First-principles data

CuIn2 in Fm-3m
functional: r²SCAN
a: 6.295 Å
calculated density: 7.805 g/cm³
average nearest-neighbor distance: 2.726 Å
mean Cu–neighbor distance (8 nearest neighbors): 2.726 Å

Al2Ga2InP5 in I-4m2
functional: r²SCAN
a: 3.921 Å
cell length c: 27.84 Å

Ba2In3Ga4Sn in C222
functional: r²SCAN
a: 6.893 Å
unit-cell parameter b: 6.904 Å
cell length c: 11.16 Å

Ag4SiO4 in P42/n
functional: r²SCAN
a: 7.416 Å
cell length c: 4.757 Å
lab value: a = 7.317, c = 4.96 Å (diffraction)

FeRh14V in P4/mmm
functional: r²SCAN
a: 5.369 Å
cell length c: 7.547 Å

bromide of Millon's base (Hg2NBr)
functional: HSE
a: 6.672 Å
cell length c: 11.30 Å
lab value: a = 6.65, c = 11.19 Å (diffraction)

Fe2K3NaO8 in P-3m1, Ru_Fe, 1 of 6 replaced
functional: r²SCAN
a: 5.797 Å
cell length c: 7.510 Å
average distance from the dopant site to its 4 nearest neighbors: 1.766 Å
atomic volume change ΔΩ/Ω_0: 1.280 %

AlCu4Pt3 in R3m, Mn_Cu (site 4 of 4), 25% Mn substitution
functional: GGA-PBEsol
a: 2.730 Å
cell length c: 50.33 Å
average distance from the dopant site to its 12 nearest neighbors: 2.655 Å
atomic volume change ΔΩ/Ω_0: 1.523 %

SrTaNO2 in I4cm, La substituting for Sr, 1 in 8
functional: r²SCAN
a: 5.606 Å
cell length c: 8.336 Å
average distance from the dopant site to its 8 nearest neighbors: 2.657 Å
atomic volume change ΔΩ/Ω_0: -0.550 %

Ti4Ru5Sn in P4/mmm
functional: r²SCAN
a: 3.093 Å
cell length c: 15.46 Å
calculated density: 9.152 g/cm³
average nearest-neighbor distance: 2.667 Å
min. internuclear distance: 2.651 Å

ScZn3InO6 in R3m
functional: r²SCAN
a: 3.355 Å
cell length c: 41.88 Å

Pd2SnTb, (110)-cut slab, thickness ≈ 10 Å
functional: GGA-PBEsol
a: 4.735 Å
unit-cell parameter b: 6.697 Å
average nearest-neighbor distance: 2.786 Å
distance between the outermost atomic planes: 7.762 Å

6R-tantalum diselenide in R3m, Ca_Ta (site 2 of 2), 1 of 8 replaced
functional: r²SCAN+D3(BJ)
a: 3.540 Å
cell length c: 37.51 Å
average distance from the dopant site to its 6 nearest neighbors: 2.764 Å
atomic volume change ΔΩ/Ω_0: 3.359 %

YIr3B2 in P6/mmm
functional: GGA-PBEsol
a: 5.415 Å
cell length c: 3.125 Å

HgZn3Se2Te2 in P3m1, Mg substituting for Zn (next to 4 Se), 1 in 12
functional: r²SCAN
a: 4.249 Å
cell length c: 14.05 Å
average distance from the dopant site to its 4 nearest neighbors: 2.611 Å
atomic volume change ΔΩ/Ω_0: 0.907 %

CdCu2S2Se2Sn in Fmm2, Ga_Sn, 1 of 4 replaced
functional: r²SCAN
a: 7.997 Å
unit-cell parameter b: 8.038 Å
cell length c: 11.16 Å
average distance from the dopant site to its 4 nearest neighbors: 2.366 Å
atomic volume change ΔΩ/Ω_0: -1.687 %

In5AlAs4Sb2 in P1
functional: r²SCAN
a: 4.379 Å
unit-cell parameter b: 7.188 Å
cell length c: 11.52 Å

SnSi7C2 in Cm
functional: r²SCAN
a: 11.99 Å
unit-cell parameter b: 3.625 Å
cell length c: 8.908 Å

Ga8S4Se3Te in Cm, As_Se (site 3 of 3), 8.33% As substitution
functional: r²SCAN+D3(BJ)
a: 32.39 Å
unit-cell parameter b: 3.723 Å
cell length c: 6.428 Å
average distance from the dopant site to its 3 nearest neighbors: 2.391 Å
atomic volume change ΔΩ/Ω_0: -0.718 %

BGe3V5 in P63/mcm
functional: r²SCAN
a: 7.303 Å
cell length c: 4.903 Å

F6SrZn2 in P-31m
functional: HSE
a: 5.349 Å
cell length c: 5.219 Å
calculated density: 4.268 g/cm³
average nearest-neighbor distance: 2.086 Å
min. internuclear distance: 2.040 Å

Hf3N8Sc5 in R-3m, F_N (next to 2 Hf and 4 Sc), 1 of 16 replaced
functional: r²SCAN
a: 6.383 Å
cell length c: 15.63 Å
average distance from the dopant site to its 6 nearest neighbors: 2.369 Å
atomic volume change ΔΩ/Ω_0: 0.627 %

diniobium carbide (Nb2C) in Pnma
functional: r²SCAN
a: 10.97 Å
unit-cell parameter b: 3.095 Å
cell length c: 4.977 Å

Co3Fe2NiPd2 in P-1
functional: GGA-PBEsol
a: 2.575 Å
unit-cell parameter b: 4.422 Å
cell length c: 8.428 Å
calculated density: 9.828 g/cm³
average nearest-neighbor distance: 2.515 Å
mean Ni–neighbor distance (12 nearest neighbors): 2.554 Å